Computed values

Al3InPAs3 in Amm2; PBEsol; theoretical electronic band gap: 1.30 eV
BaSrZrTiO6 in Pmm2; LDA+U; theoretical electronic band gap: 2.43 eV
GaBAl2As2Sb2 in Cm; rVV10 (remark: doubtful: the gap is so narrow that the bands may be crossed or inverted); theoretical electronic band gap: 0.10 eV
hcp Cd, (101̄0)-oriented surface, film 7.6 angstroms in thickness; RPBE+D3; theoretical electronic band gap: 0.00 eV; vs experimental value: bulk Cd (P63/mmc): band gap 0 eV (a metal, no gap)
rutile O₂Sn in P4₂/mnm, No. 136, (001)-oriented surface, film 6.5 angstroms in thickness; HSE06; theoretical electronic band gap: 2.22 eV; vs experimental value: bulk O2Sn (P42/mnm): band gap 3.6 eV (300 K, optical)
Bi₂STe₂ in R3̄m, No. 166, ultrathin sheet, 1-layer slab; HSE06@PBE; theoretical electronic band gap: 1.53 eV; vs experimental value: bulk Bi2STe2 (R-3m): band gap 0.22 eV (polycrystal, from the Seebeck coefficient against temperature)
Ga₃N₂P in P1̄, No. 2; HSE06@PBE; theoretical electronic band gap: 1.28 eV
K2NiF4-type O₄Sr₂V, (001)-oriented surface, film 6.3 angstroms in thickness; HSE06; theoretical electronic band gap: 0.00 eV; vs experimental value: O4Sr2V (I4/mmm): band gap 0.2 eV (film, optical conductivity)
CaO₁₄Sn₃Ta₄ in R3̄m, No. 166; PBE0; theoretical electronic band gap: 2.77 eV
vacancy-ordered double perovskite Cl₆Cs₂Te in Fm3̄m, No. 225, (111)-oriented surface, film 18.1 angstroms in thickness; HSE06; theoretical electronic band gap: 3.56 eV; vs experimental value: bulk Cl6Cs2Te (Fm-3m): optical gap 3.15 eV (powder, 300 K, UV-vis absorption)
wurtzite MgTe, (112̄0)-oriented surface, film 6.8 angstroms in thickness; PBE0@PBE; theoretical electronic band gap: 4.16 eV; vs experimental value: bulk MgTe (β, wurtzite, P63mc): band gap 3.49 eV (direct)
Ga3As2Sb in Imm2, (010) surface, 18.5 Å film; PW91; theoretical electronic band gap: 0.50 eV